DFT results

1. As1 Sc2 Te1 (space group R-3m, No. 166): PBEsol volume 22 Å³ per atom
2. Ca1 Hf1 O3 (space group R-3, No. 148): LDA+U volume 13 Å³ per atom
3. Ba1 Bi2 O4 (space group C2/m, No. 12), biaxial ε∥ = -1.2%, (100) plane: HSE06+D3(BJ) volume 18 Å³ per atom
4. Hf2 Mo1 (space group I4/mmm, No. 139): PET-OMAD-S (machine-learned potential) volume 19 Å³ per atom
5. Cs3 F6 Sc1 (space group I4/m, No. 87): r2SCAN volume 22 Å³ per atom
6. In1 O7 Sb1 Y2 (space group Ama2, No. 40): MACE-MPA-0 (machine-learned potential) volume 13 Å³ per atom
7. zinc-blende ZnS (space group F-43m): r2SCAN volume 20 Å³ per atom [lab value: volume = 19.09 Å³/atom (diffraction)]
8. Sr2ThLi2S5 (space group C2/m): PBEsol volume 22 Å³ per atom
9. ordered TiIn0.5Al0.5 (space group I-4m2, No. 119): PBEsol volume 17 Å³ per atom
10. F3 H1 Si1 (space group Cmc21, No. 36): r2SCAN+D3(BJ) volume 14 Å³ per atom
11. CsK2Br3 (space group Immm), at 2 GPa: rev-vdW-DF2 volume 36 Å³ per atom
12. Ga3 K3 S2 Se1 Te3 (space group P1, No. 1): LDA volume 27 Å³ per atom
13. Ni5 Pb1 (space group Cmmm, No. 65): r2SCAN volume 12 Å³ per atom
14. Ti2W5 (space group R-3m): r2SCAN volume 16 Å³ per atom
15. F1 Lu1 Te1 (space group R-3m, No. 166): PBEsol volume 22 Å³ per atom
16. tetragonal InTe: MS0 volume 32 Å³ per atom [lab value: InTe (Fm-3m): volume = 29.22 Å³/atom (diffraction)]
17. AlW4 (space group I4/m): PBEsol volume 15 Å³ per atom
18. Ge1 In1 Sb1 Se1 (space group P3m1, No. 156): r2SCAN+rVV10 volume 30 Å³ per atom
19. Li1 Pd7 (space group Fm-3m, No. 225): PBEsol volume 14 Å³ per atom
20. Cs3PS3 (space group R3m), +0.75% uniaxial strain along [1-100]: TM volume 33 Å³ per atom
21. C4 Si1 Ta2 W1 (space group P3m1, No. 156), biaxial ε∥ = +0.8%, (0001) plane: MACE-MPA-0 (machine-learned potential) volume 13 Å³ per atom
22. monteponite (CdO), -2.4% [001] uniaxial strain: r2SCAN-L volume 13 Å³ per atom [lab value: unstrained CdO (Fm-3m): volume = 12.94 Å³/atom (diffraction)]
23. Ba1 Ge2 (space group P-3m1, No. 164): HSE06 volume 28 Å³ per atom [lab value: Ba1 Ge2 (I41/amd): volume = 27.76 Å³/atom (diffraction)]
24. Al1 Cu4 Ga1 S6 (space group Cm, No. 8): PET-OMAD-S (machine-learned potential) volume 18 Å³ per atom